Computed values

G0W0 with the Bethe-Salpeter equation (from r2SCAN) gives cristobalite-type phosphorus oxynitride (space group I212121, no. 24) (remark: estimated for the indirect exciton, with the direct one at 7.50 eV) a calculated optical gap by G0W0 and the Bethe-Salpeter equation of 6.97 eV. DFT (r2SCAN) gives Ni3Zr3Sb4 (space group I-43d, no. 220) a formation energy of -0.72 eV per atom. DFT (r2SCAN) gives CdCu2GeSeS3 (space group Cm, no. 8) a net magnetic moment of 0.00 μB per atom. DFT (r2SCAN) gives La2Si (space group I4/mmm, no. 139) a volume of 28.2 Å³ per atom. a search for surface states (r2SCAN) predicts that Zr2BaO5 (space group Pnma, no. 62) (remark: may differ on a face or cut of like energy) has a calculated reach of empty surface states into the gap of 0.00 eV, a calculated reach of filled surface states into the gap of 0.23 eV and a calculated part of the gap that surface states fill of 0.23 eV. r2SCAN+rVV10 gives SnHf2Sc (space group Cmcm, no. 63) a shear modulus of 52 GPa and a Young's modulus of 134 GPa. r2SCAN+U predicts that VLuO3 (121) (space group Pnma, no. 62) has an adsorption energy of NH3 on a metal or metalloid ion of -1.40 eV. DD-r2SCANH with spin-orbit coupling predicts that magnesium indium telluride (space group I-4, no. 82) has a calculated band gap of 2.05 eV. DFT (r2SCAN) predicts that AlIr2Sc2 (001) (space group Immm, no. 71) (remark: on (001), C next to Sc, H to Ir) has an energy of CH4's fragments side by side in r2SCAN of -0.39 eV. DFT (r2SCAN) gives BaZn2P2 (space group P-3m1) a net magnetic moment of 0.00 μB per atom. DFT (r2SCAN) predicts that Pb2PtZr6 (space group P-62m, no. 189) has a volume of 22.7 Å³ per atom. r2SCAN+rVV10 predicts that MgCd2SeS2 (space group Cc) has a density of 4.31 g/cm³, an energy above competing phases of 30 meV/atom and a cohesive energy of 3.26 eV/atom. r2SCAN+rVV10 predicts that NaZnAs (space group P4/nmm) has a density of 4.57 g/cm³, an energy above competing phases of -107 meV/atom and a cohesive energy of 2.50 eV/atom. DFT (r2SCAN) gives Al3Ca3SbSi2O14 (space group P321, no. 150) a depth of the self-trapped hole's level of 2.78 eV and a hole self-trapping energy of 1.22 eV. r2SCAN+rVV10 gives Cu2SiS3 (space group Imm2) a shear modulus of 38 GPa and a Young's modulus of 100 GPa. DFT (r2SCAN) predicts that Au7Li (space group Fm-3m, no. 225) has a formation energy of -0.17 eV per atom. DFT (r2SCAN) predicts that MnCoO3 (0001) (space group R-3, no. 148) has a surface energy of 1.08 J/m². DFT (r2SCAN) predicts that La32PN31 (space group Pm-3m, no. 221) has a net magnetic moment of 0.00 μB per atom. DFT (r2SCAN) gives V4CsS8 (space group C2, no. 5) a shear modulus of 12 GPa and a Young's modulus of 31 GPa. r2SCAN+rVV10 predicts that MoSn11Pb4Te16 (space group I4/mmm, no. 139) has a shear modulus of 24 GPa and a Young's modulus of 59 GPa. DFT (PBEsol) predicts that YAlO3 (space group Pnma) has a volume of 10.1 Å³ per atom. Experiment gives YAlO3 (P63/mmc) a volume of 12.34 Å³/atom (diffraction). DFT (r2SCAN) gives Ta12InGd3O36 (space group Cm, no. 8) (remark: the magnetic order is undecided) a net magnetic moment of 0.13 μB per atom. r2SCAN+rVV10 gives Gd3TlO (space group Pm-3m) a formation energy of -1.51 eV per atom. r2SCAN+rVV10 predicts that Sc3AlN (space group Pm-3m) has a formation energy of -1.23 eV per atom. hybrid DFT (HSE06) predicts that lithium nickel vanadate (space group P4322, no. 95) (remark: the magnetic order is undecided) has a net magnetic moment of 0.00 μB per atom. DFT (r2SCAN) predicts that GaIn4Hf2 (space group P4/mbm, no. 127) has a shear modulus of 56 GPa and a Young's modulus of 138 GPa. DFT (r2SCAN) gives Pd6Au3Te (space group P21/m) a shear modulus of 35 GPa and a Young's modulus of 99 GPa. DFT (r2SCAN) gives NiRh18Zn10B8 (space group P4/mbm) a volume of 12.1 Å³ per atom. In experiments on NiRh18Zn10B8 (P4/mbm), the volume is 12.07 Å³/atom (diffraction). the study of doping limits (r2SCAN, against HSE06's band edges) gives InZnAgSe3 (space group C2221, no. 20) a p-type doping limit above the valence-band top of 0.37 eV and a n-type doping limit below the conduction-band bottom of -0.04 eV. DFT (r2SCAN) predicts that Al2BiSb (space group I-42d) has a formation energy of -0.14 eV per atom. the study of doping limits (r2SCAN, against HSE06's band edges) gives RuSi2 (space group Cmce, no. 64) a n-type doping limit below the conduction-band bottom of 0.13 eV and a p-type doping limit above the valence-band top of -0.69 eV. r2SCAN+rVV10 gives the oxygen interstitial (O_i) in In2Te (space group P-3m1, no. 164) a binding energy of one added O atom of 2.15 eV, a volume that one added O atom takes up of 9.7 Å³ and a change of the cell's net moment with one O atom added of 0.00 μB.